HSEsol predicts that tetragonal ordered LiMg$_{0.25}$Zn$_{0.25}$Cd$_{0.5}$As (#121) has a volume of 19.0 Å3/atom.
DFT-PBEsol gives Zr2GaS4 (P2/m) a volume of 22.6 Å3/atom.
DFT-r2SCAN predicts that orthorhombic Zr$_{2}$Ti$_{2}$Zn$_{2}$GaSi (#21) has a volume of 16.6 Å3/atom.
PET-OMat-S (machine-learned potential) predicts that tetragonal MoPtPdNi (#99) has a volume of 14.3 Å3/atom.
DFT-r2SCAN gives VMoMn2Co12 (Imm2) (remark: doubtful: the cells may be in different spin or electronic states, so their differences needn't come from the stated change) a volume of 11.4 Å3/atom.
DFT-PBEsol predicts that tetragonal ScPt$_{5}$Ge (#123) has a volume of 15.9 Å3/atom.
DFT-PBEsol gives monoclinic ordered CuSe$_{0.5}$S$_{0.5}$ (#4) a volume of 17.4 Å3/atom.
DFT-PBEsol gives tetragonal Ti$_{2}$FeCoSb$_{2}$ (#122) a volume of 16.6 Å3/atom.
DFT-PBEsol gives orthorhombic AgPb$_{4}$ (#68) a volume of 28.1 Å3/atom.
DFT-PBEsol gives monoclinic CsRbLiSb (#11) a volume of 39.8 Å3/atom.
PET-OMAD-S (machine-learned potential) predicts that monoclinic Y$_{6}$As$_{4}$PBi (#12) has a volume of 24.5 Å3/atom.
DFT-PBEsol gives tetragonal SrSiAs$_{2}$ (#122) a volume of 24.8 Å3/atom.
SevenNet-l3i5 (machine-learned potential) predicts that monoclinic Ir$_{3}$Se$_{2}$Te$_{4}$ (#12) has a volume of 23.0 Å3/atom.
PET-OMAD-S (machine-learned potential) gives monoclinic MgWSe$_{4}$ (#13) a volume of 23.1 Å3/atom.
PET-OMAD-S (machine-learned potential) gives monoclinic ordered Mg$_{0.25}$Zn$_{0.75}$MoO$_{4}$ (#5) a volume of 10.9 Å3/atom.
DFT-PBEsol gives tetragonal BaGaSbF (#129) a volume of 23.9 Å3/atom.
DFT-PBEsol gives orthorhombic ordered Mg$_{0.75}$Zn$_{0.125}$Cd$_{0.125}$Pt (#65) a volume of 15.3 Å3/atom.
LAK predicts that trigonal Ba$_{2}$TiMnSe$_{6}$ (#164) has a volume of 27.3 Å3/atom.
DFT-r2SCAN gives trigonal BaSrMgH$_{6}$ (#156) a volume of 13.1 Å3/atom.
DFT-PBEsol predicts that tetragonal Ba$_{3}$SrCa$_{2}$ (#123) has a volume of 51.4 Å3/atom.
MACE-MPA-0 (machine-learned potential) gives YAu2Al2 (I4/mmm) a volume of 20.0 Å3/atom.
DFT-PBEsol gives tetragonal MgTaPt$_{2}$ (#123) a volume of 15.7 Å3/atom.
r²SCAN0 gives monoclinic Zr$_{8}$Pd$_{5}$Pt$_{3}$Sn$_{2}$Ge$_{2}$Si$_{4}$ (#8) a volume of 19.3 Å3/atom.
DFT-r2SCAN predicts that monoclinic CsH$_{2}$N (#11) has a volume of 17.8 Å3/atom.
r²SCAN+D3(BJ)-ATM predicts that hexagonal Hf$_{3}$RhPd$_{2}$Al$_{3}$ (#189) has a volume of 17.0 Å3/atom.
DFT-PBEsol gives monoclinic LaSeS (#8) a volume of 26.9 Å3/atom.
r²SCAN+rVV10 gives tetragonal Pb$_{4}$SnS$_{5}$ (#87) a volume of 25.8 Å3/atom.
r²SCAN+SOC gives L12 NbRh$_{3}$ a volume of 14.5 Å3/atom. When it is measured, the volume is 14.34 Å³/atom (diffraction).
HSEsol gives tetragonal CdBeZnHgTe$_{4}$ (#82) a volume of 28.9 Å3/atom.
DFT-r2SCAN gives Ni4Cu (C2/m) a volume of 10.7 Å3/atom.
DFT-r2SCAN predicts that orthorhombic SrTiO$_{3}$ (#38) has a volume of 12.0 Å3/atom. As measured, SrTiO3 (Pm-3m) has a volume of 11.91 Å³/atom (diffraction).
PET-OMat-S (machine-learned potential) gives monoclinic Ba$_{2}$Mg$_{6}$In (#12) a volume of 30.4 Å3/atom.